First-principles data

CsVO₂(SO₄) (Pbcm) was studied in an optimally tuned hybrid with spin-orbit coupling, where its calculated band gap equals 5.09 eV.
Within HSE06, AgBi₁₂Ga₁₁O₄₈ (C2/m) (no spin) is found to have a ρ_calc of 8.16 g/cc.
Ni₂Cd₃Si (Fd-3m) was studied in r²SCAN, where its V/N equals 15.1 Å³/atom.
Within r²SCAN, the (210) surface of BaCu2Se2 (Pnma) is found to have a surface energy γ of 0.48 J/m2.
Within r²SCAN+U, CuBeO2 (P42/mmc) is found to have a B_0 of 194 GPa.
Within r²SCAN, Fe₃CoRh₄ (Im-3m) is found to have a magnetic moment per atom of 2.04 μB per atom.
Within HSE06, DyVO₄ (I4₁/a) (remark: 4f levels left out) is found to have a calculated smallest valence-to-conduction band separation at the same k-point of 4.36 eV. Experimentally, DyVO4 (I41/amd) has a band gap of 3.65 eV (powder, diffuse reflectance).
Within GW (G0W0 from r²SCAN), LiC32O4N2H33 (P1) is found to have a calculated band gap of 4.43 eV.
Within HSE06, Sr₃AlHO₄ (I4/mcm) is found to have a calculated band gap of 6.07 eV.
Within r²SCAN+rVV10, Be₂GeTe₄ (I-4) is found to have a magnetic moment per atom of 0.00 μB per atom.
tetragonal LiMnO₂ (I4₁/amd) was studied in r²SCAN+U, where its shear modulus μ equals 72 GPa and its elastic modulus equals 179 GPa.
Cu₂MgZrO₄ (Pbcm) was studied in r²SCAN, where its magnetic moment per atom equals 0.00 μB per atom.
ordered K₀.₈₇₅Li₀.₁₂₅Si (Pa-3) was studied in r²SCAN, where its B_0 equals 19 GPa.
Within r²SCAN+rVV10, Cs₂Sc₆Se₆S₃ (P-31m) is found to have a magnetic moment per atom of 0.00 μB per atom.
Na₂Zr₃As₃S₂ (I4/mmm) (face: (0 0 1)) was studied in r²SCAN+rVV10, where its proportion of the equilibrium crystal habit covered by {001} faces equals 49 %.
Within r²SCAN+U, CuV₂O₆ (C2/c) is found to have a magnetic moment per atom of 0.00 μB per atom.
Within r²SCAN, LiIrAl2 (Fm-3m) is found to have a calculated band gap of 0.00 eV.
B2 NiAl (Pm-3m) was studied in r²SCAN, where its ΔH_f equals -0.68 eV atom⁻¹. In experiments on it, the formation enthalpy is -118 kJ/mol, or -0.611 eV/atom.
Co₂WN₃ (Cm) was studied in r²SCAN, where its ρ_calc equals 8.37 g/cc, its decomposition energy ΔE_d (compound minus competing phases) equals 150 meV per atom, its atomization energy per atom equals 5.39 eV atom⁻¹ and its total density of states (TDOS) at E_F equals 0.14 per eV per atom.
Ni₃InN (Cmcm) was studied in r²SCAN, where its ρ_calc equals 8.38 g/cc, its decomposition energy ΔE_d (compound minus competing phases) equals 153 meV per atom, its atomization energy per atom equals 4.21 eV atom⁻¹ and its total density of states (TDOS) at E_F equals 0.42 per eV per atom.
MgMoS₄ (C2/m) was studied in vdW-DF3-opt2, where its magnetic moment per atom equals 0.00 μB per atom.
NaCaMnV₂(PO₄)₃ (C2/c) was studied in r²SCANh, where its calculated band gap equals 2.82 eV.
InSbTe₄ (P2/m) was studied in r²SCAN+rVV10, where its V/N equals 31.0 Å³/atom.
Within r²SCAN+rVV10, a CrTeO₆(0 0 1) slab (P2₁) is found to have an ionization energy (IE) calculated with a semilocal XC functional of 9.17 eV and a semilocal electron affinity χ = E_vac − E_C of 7.24 eV.